Computed values

| Formula | Space group | Case | Theory | Computed band gap [eV] | measured |
|---|---|---|---|---|---|
| bismuth orthotantalate | Cmmm | - | vdW-DF-cx | 1.88 | BiTaO4 (P-1): band gap = 3.06 eV (powder, UV-vis diffuse reflectance) |
| O9 Pb3 Sn1 Ti2 | P4mm | -1% (001) biaxial strain | HSE03 | 2.66 | - |
| Bi2 Ru1 | Pnnm | - | rev-vdW-DF2 | 0.00 | - |
| HfNiGe2Si2 | F222 | - | DFT-r2SCAN | 0.00 | - |